Simulation summary

When Ir2ZnGa in P4/mmm is calculated with r2SCAN+SOC, the calculated electronic band gap is 0.00 eV. We ran MS-PBEl on TaMo3 in P2/m and found that its calculated electronic band gap is 0.00 eV. Experiment gives PbSe0.5Te0.5 (alloy, Fm-3m) a band gap of 0.3 eV (300 K, optical gap). We ran optB86b-vdW on Pb2SeTe in C2/m and found that its calculated electronic band gap is 0.56 eV. When Ca2PI in R3m is calculated with HSE06, the calculated electronic band gap is 2.51 eV. We ran HSE06 on Al2NP in Pmn21 (+2% biaxial strain in the (001) plane, other dimensions held) and found that its calculated electronic band gap is 1.01 eV. We ran HSEsol on TiSiC2 in P-4m2 (-1.5% strain along [110], no Poisson relaxation) and found that its calculated electronic band gap is 1.50 eV. When AlInO3 in P63/mmc is calculated with HSE06, the calculated electronic band gap is 2.91 eV. When Ba2CuNiO4 in C2/m ((001) in-plane biaxial strain of -3%, no out-of-plane cell relaxation) is calculated with evGW0@r2SCAN, the calculated electronic band gap is 2.13 eV. When NaLiBe2Sb2 in P-3m1 (uniaxially strained by +1.2% along [11-20]) is calculated with GW (G0W0 from HSE06), the calculated electronic band gap is 1.62 eV. When Cs2Rb2Au2HCl in P2/m is calculated with HSE06, the calculated electronic band gap is 2.78 eV. We ran HSEsol on GeSi2 in P3m1 (uniaxially strained by -2.4% along [0001]) and found that its calculated electronic band gap is 0.80 eV. Experiment gives AlN (phase not stated) at ambient pressure a band gap of 6.2 eV (extrapolated to 0 K, Varshni fit). We ran HSE06 on AlN in P42/mnm (at 12 GPa) and found that its calculated electronic band gap is 5.60 eV. In experiments on SiO2 (α-quartz, P3121), the band gap is 8.9 eV. We ran vdW-DF3-opt1 on coesite (silicon(IV) oxide) and found that its calculated electronic band gap is 5.62 eV. We ran LAK on MgHg5S5Se in Cm and found that its calculated electronic band gap is 0.40 eV. When AuGaTe2 in I-42d is calculated with r2SCAN+D3(BJ), the calculated electronic band gap is 0.00 eV. We ran TASK on ZrPtSSe3 in P3m1 and found that its calculated electronic band gap is 0.59 eV. We ran DD-RSH-CAM on Sr2NCl in R-3m (on the lattice of Ba2NCl) and found that its calculated electronic band gap is 3.05 eV. When SrMg2Bi2 in I4/mmm ((001) biaxial strain, ε = -1%) is calculated with QSGW, the calculated electronic band gap is 0.49 eV. We ran HSEsol on MgVGe in P4/nmm and found that its calculated electronic band gap is 0.00 eV. When NaAgCdGeSe4 in I-4 is calculated with GW (G0W0 from HSE06), the calculated electronic band gap is 2.23 eV. We ran M08-SO on Sr2Bi2O7 in Imma (+1% biaxial strain in the (010) plane) and found that its calculated electronic band gap is 4.03 eV. When InGa5As6 in P31m (uniaxially strained by +3% along [11-20]) is calculated with LDA, the calculated electronic band gap is 0.00 eV. As measured, ZnS (cubic, F-43m) at ambient pressure has a band gap of 3.68 eV (298 K). We ran HSE06 on ZnS (zinc(II) sulfide) in P63mc (at 10 GPa) and found that its calculated electronic band gap is 3.90 eV. We ran optB86b-vdW on Cd2Be2S3Se in Amm2 (at 2.5 GPa) and found that its calculated electronic band gap is 1.51 eV.